Calculated properties

When MnS₂ (P6₃mc, #186) (magnetic configuration: parallel) is calculated with r2SCAN+rVV10, the volume is 18.3 Å³/atom. Experiment gives MnS2 (Pa-3) a volume of 18.76 Å³/atom (diffraction).

When SrLaF₅ (P4/mmm, #123) is calculated with evGW0@r2SCAN, the computed band gap is 9.23 eV.

When Ti₄PbSiN₂ (P6̄m2, #187) (constrained to the Ti₄SnSiN₂ lattice) is calculated with PBEsol, the density of states within about 0.2 eV of the Fermi level is 0.619 states/eV per atom, the shear modulus (Hill average) is 86.04 GPa, the Young's modulus (Hill average) is 222.4 GPa, the elastic constant C11 is 265.1 GPa, the elastic constant C12 is 109.8 GPa and the elastic constant C13 is 144.2 GPa.

We ran rev-vdW-DF2 on SiBr3At (Pmn21) and found that its formation energy is -0.85 eV/atom.

We ran rVV10 on CrTe5 (Cmcm) and found that its net magnetic moment is 0.33 μB/atom.

We ran MACE-MPA-0 (machine-learned potential) on Zr2Ni4GaSb (P-3m1) (+1% uniaxial strain along [1-100]) and found that its energy relative to the unstrained cell is 0.869 meV/atom and its uniaxial stress, positive in tension is 1.804 GPa.

We ran r2SCAN on β-USi2 (P6/mmm) (+2% biaxial strain in the (10-10) plane) and found that its volume is 18.8 Å³/atom. Experiment gives unstrained USi2 (P6/mmm) a volume of 20.08 Å³/atom (diffraction).

When Pt2Cu7 (Immm) is calculated with PBEsol, the formation energy is -0.03 eV/atom.

We ran PBEsol on Rh₇Sn₃ (C2/m, #12) (pressurized to 9 GPa) and found that its density of states within about 0.2 eV of the Fermi level is 0.606 states/eV per atom.

When Co2WGe3 (P-4m2) is calculated with SCAN+rVV10, the formation energy is -0.16 eV/atom.

When Co6NiTa2Si2 (P3m1) is calculated with SevenNet-l3i5 (machine-learned potential), the volume is 12.4 Å³/atom.

We ran TASK on C₇H₁₂Cl₆N₆O₆ (C2, #5) and found that its computed smallest direct gap is 5.027 eV.